Simulation summary

Within GW (G0W0 from PBE), PbTi2O5 [Pmmn] (at 4.5 GPa) is found to have a calculated band gap of 3.77 eV.
GaAlNAs [P2221] (-2% biaxial strain in the (010) plane) was studied in N12-SX, where its calculated band gap equals 0.00 eV.
Na2TlBiBr6 [R3] was studied in r2SCAN, where its calculated band gap equals 3.29 eV.
scheelite-type YVO4 [I41/a] was studied in HSE06, where its calculated band gap equals 4.53 eV. In the lab, YVO4 (zircon, I41/amd) shows a band gap of 3.8 eV (single crystal, optical absorption and reflectance).
Within r2SCAN, In3Al2GaSb6 [P31m] (+1.5% biaxial strain in the (0001) plane) is found to have a calculated band gap of 0.40 eV.
Within r2SCAN, TaRhNi4 [F-43m] ((001) plane strained biaxially by -1.5%) is found to have a calculated band gap of 0.00 eV.
Within HISS, SnSb2Te4 [R-3m] ((0001) plane strained biaxially by +1.2%) is found to have a calculated band gap of 0.57 eV.
In3GaAs4 [Pmm2] was studied in mTASK, where its calculated band gap equals 0.68 eV. In the lab, In3GaAs4 (alloy, F-43m) shows a band gap of 0.57 eV (13 K, photoluminescence).
Within HSE06, Na3Ca3AsSb2 [P-62m] is found to have a calculated band gap of 1.75 eV.
CsRbHg2Bi2 [P4mm] was studied in r2SCAN, where its calculated band gap equals 0.00 eV.
Within HSE06, K2CdSiTe4 [I-42m] is found to have a calculated band gap of 1.91 eV.
Within optB86b-vdW, PdAu4Sn [C2/m] ((010) plane strained biaxially by +2.25%) is found to have a calculated band gap of 0.00 eV.
Within LAK, Sc2HfNbGe2 [P-4m2] (using the Sc2TiNbGe2 cell parameters) is found to have a calculated band gap of 0.00 eV.
Mg5ZnTe6 [P-31m] (uniaxial strain ∥ [0001]: -2%) was studied in HSE06, where its calculated band gap equals 0.38 eV.
Within HSE06, Sc2S3 [C2/c] is found to have a calculated band gap of 1.94 eV. Experimentally, Sc2S3 (Fddd) has a band gap of 2.8 eV.
defect chalcopyrite HgIn2Se4 was studied in HSE06, where its calculated band gap equals 1.42 eV. In experiments on HgIn2Se4 (I-4), the band gap is 1.58 eV (experimental column of Table 2).
Within r2SCAN, AlGaPBi [Cc] is found to have a calculated band gap of 0.89 eV.
Y3CuZn3Si2 [P-62m] was studied in PBEsol, where its calculated band gap equals 0.00 eV.
CuCNO [P63mc] was studied in HSE06, where its calculated band gap equals 3.31 eV.
Sc2ZnGeN4 [I-4] was studied in HISS, where its calculated band gap equals 4.55 eV.
Within DD-RSH-CAM, K2RbBiF6 [R3] ((11-20) plane strained biaxially by +3%) is found to have a calculated band gap of 9.45 eV.
Cu2HgSnTeSe3 [Cm] was studied in r2SCAN+SOC, where its calculated band gap equals 0.00 eV.
Within r2SCAN, BaSi2 [P4332] ((001)-plane biaxial strain: +2.4%, cell clamped out of plane) is found to have a calculated band gap of 0.15 eV. In experiments on unstrained BaSi2 (Pnma), the band gap is 1.3 eV.
Within r2SCANh, wurtzite BP [P63mc] is found to have a calculated band gap of 1.71 eV. Experiment gives BP (F-43m) a band gap of 2.1 eV (indirect).